First-principles data

InAl3P3As in R3m by r²SCAN -> computed smallest direct gap 2.328 eV
BeZn3S2Se2 in Amm2 by DD-RSH-CAM -> computed smallest direct gap 3.745 eV
ScGaN2 in R-3m, +0.8% uniaxial strain along [11-20] by HSE -> computed smallest direct gap 4.112 eV
KBiSe2 in R3m, under 3 GPa by evGW0@PBEsol -> computed smallest direct gap 2.162 eV; vs experiment: KBiSe2 (alloy, Fm-3m) at ambient pressure: band gap = 0.84 eV (diffuse reflectance)